Calculated properties

HSE06@PBE run on Al3 Ga1 O6 (Cm), neutral V_O center (site 5 of 6), 30-atom simulation cell finished: calculated widest gap near the Fermi level = 4.274 eV, calculated gap between filled and empty levels = 4.274 eV [measured: Al3 Ga1 O6 (alloy, R-3c): band gap = 7.88 eV (film, XPS energy-loss onset)]
GGA-PBE run on Cd2 Se1 Te1 (R3m), neutral V_Te center, 28-atom simulation cell finished: calculated widest gap near the Fermi level = 0.944 eV, calculated gap between filled and empty levels = 0.944 eV
HSE06@PBE run on zinc-blende CdSe (F-43m) finished: calculated widest gap near the Fermi level = 1.256 eV, calculated gap between filled and empty levels = 1.256 eV [measured: band gap = 1.7 eV (sphalerite, 300 K, direct)]
optB88-vdW run on Hg6 I1 S5 (P1), far configuration finished: calculated widest gap near the Fermi level = 1.802 eV, calculated gap between filled and empty levels = 1.802 eV
HSE run on beta-GaS, Cd_Ga center, doped at 1 in 16, biaxially strained by -2.25% in the (0001) plane finished: calculated widest gap near the Fermi level = 1.889 eV, calculated gap between filled and empty levels = 0.000 eV, net spin moment of the cell = 0.986 μB, largest spin moment on one atom = 0.123 μB [measured: undoped GaS (beta polytype, hexagonal, P63/mmc): band gap = 2.59 eV (77 K)]
HSE run on high-temperature tetragonal NbPO5, neutral O_i center, 28-atom simulation cell finished: calculated widest gap near the Fermi level = 3.651 eV, calculated gap between filled and empty levels = 3.651 eV
HSE06@PBE run on Mo2 Se7 Te1 W2 (P3m1), neutral V_Se center (site 5 of 7), 36-atom simulation cell finished: calculated widest gap near the Fermi level = 1.171 eV, calculated gap between filled and empty levels = 1.171 eV
PBEsol+D3 run on Cd2 Mg1 S4 Zn1 (Pm) finished: calculated widest gap near the Fermi level = 1.736 eV, calculated gap between filled and empty levels = 1.736 eV
mBJ run on SrPbGeO4 (P212121) finished: calculated widest gap near the Fermi level = 4.762 eV, calculated gap between filled and empty levels = 4.762 eV
r2SCAN0 run on rutile GeO2 finished: calculated widest gap near the Fermi level = 4.223 eV, calculated gap between filled and empty levels = 4.223 eV [measured: band gap = 4.68 eV (rutile)]
HSE run on CaI2 (Pnnm), neutral H interstitial, 24-atom cell finished: calculated widest gap near the Fermi level = 2.230 eV, calculated gap between filled and empty levels = 2.230 eV, net spin moment of the cell = 1 μB, largest spin moment on one atom = 0.255 μB [measured: undoped CaI2 (P-3m1): band gap = 6.0 eV]
GGA-PBEsol run on Ge1 Hf2 O8 Si1 (I-4) finished: calculated widest gap near the Fermi level = 4.572 eV, calculated gap between filled and empty levels = 4.572 eV